tetragonal Cs2SeI4 (space group I4/mmm), with the lattice vectors of Cs2TeI4 by HSE06 -> theoretical E_g (direct) 2.643 eV
HfRh2Pt (space group P4/mmm), on the lattice of HfRh2Ni by PBEsol -> theoretical E_g 0.00 eV
tetragonal BaPt2In2 (space group I4/mmm), at 3 gigapascals by MACE-MPA-0 (machine-learned potential) -> V/N 24.0 A^3/atom
monoclinic In2SSe2 (space group C2/m) by r²SCAN -> theoretical E_g (direct) 0.987 eV
orthorhombic KCd2InSe2S2 (space group Fmm2) by PBEsol -> hole effective mass (harmonic mean over directions) 0.456 m0, Hill shear modulus 8.98 GPa, modulus of elasticity (Hill average) 24.70 GPa, polycrystalline Poisson's ratio ν (Hill average) 0.376, aggregate compressional wave velocity V_P 3.201 km/s
CuInSiS4 (space group I-4), +0.5% biaxial strain in the (001) plane by HSE06 -> theoretical E_g 2.71 eV
hexagonal AlGa3O4F4 (space group P-6m2) by SevenNet-0 (machine-learned potential) -> formation energy from the elements -2.38 eV per atom
cubic VSi (space group P213) by r²SCAN (remark: without LO-TO splitting) -> highest-frequency Γ mode without LO–TO splitting 474 1/cm
rutile germanium oxide (space group P42/mnm), ε_biax = -2.25% in the (110) plane by r²SCAN -> lowest zone-center optical phonon frequency (negative if imaginary) 140.9 1/cm, mean electronic dielectric constant ε_∞ 3.859, directionally averaged long-wavelength refractive index 1.964 [lab value: unstrained GeO2 (P42/mnm): electronic permittivity 4.4 (along c); unstrained GeO2 (crystalline, 6-coordinated Ge, P42/mnm): refractive index 2.016 (at 589 nm, mean over crystal directions if anisotropic)]
Ag3Cu (space group I4/mmm) by r2SCAN+rVV10 -> V/N 15.6 A^3/atom
orthorhombic V3Au5 (space group Amm2) by BLYP (remark: doubtful) -> D(E) averaged from about 0.2 eV below to about 0.2 eV above E_F 1.015 states/eV per atom, spin polarization near E_F 24.00 %, max. atomic spin moment m_s 1.846 μB
tetragonal Ga2NP (space group P-4m2) by PBEsol -> lowest zone-center optical phonon frequency (negative if imaginary) 84.17 1/cm
orthorhombic ordered Cs0.5K0.5S (space group Imm2) by PBEsol (remark: without LO-TO splitting) -> highest-frequency Γ mode without LO–TO splitting 483 1/cm
AuAgBr6 (space group R-3) by r2SCAN+rVV10 (remark: doubtful: it includes the strain energy of another functional's geometry) -> formation energy from the elements -0.32 eV per atom
orthorhombic Ta2V3 (space group Fmmm), at 4 gigapascals by r²SCAN -> V/N 15.0 A^3/atom
monoclinic Pb3Sn3Se2Te4 (space group C2/m) by HSE06 -> theoretical E_g 0.46 eV
CaLi2SiSTe3 (space group Cm) by AM05 -> formation energy from the elements -0.88 eV per atom
orthorhombic Cu2ZnSiSe2Te2 (space group Fmm2) by PET-OMat-S+D3(BJ) (machine-learned potential) -> formation energy from the elements -0.21 eV per atom
cubic MnV4W (space group F-43m) by PBEsol -> V/N 13.4 A^3/atom
D022 VPt3 (space group I4/mmm), +3% biaxial strain in (100), no Poisson relaxation by r²SCAN (remark: without LO-TO splitting) -> highest-frequency Γ mode without LO–TO splitting 160 1/cm
Zn3S2Se (space group R3m) by vdW-DF-cx -> theoretical E_g (direct) 1.530 eV
tetragonal Ti2Rh (space group I4/mmm) by SCAN -> formation energy from the elements -0.74 eV per atom
orthorhombic Fr2PdPtO4 (space group Amm2) by PET-MAD-S 1.6 (machine-learned potential) -> highest Gamma-point phonon wavenumber of the calculated cell 611.6 1/cm, E_mix (ref. FrPtO2 and FrPdO2, both Cmcm) -13.03 meV atom⁻¹
cubic NaMgIrH6 (space group F-43m) by MACE-MPA-0 (machine-learned potential) -> lowest zone-center optical phonon frequency (negative if imaginary) 137.8 1/cm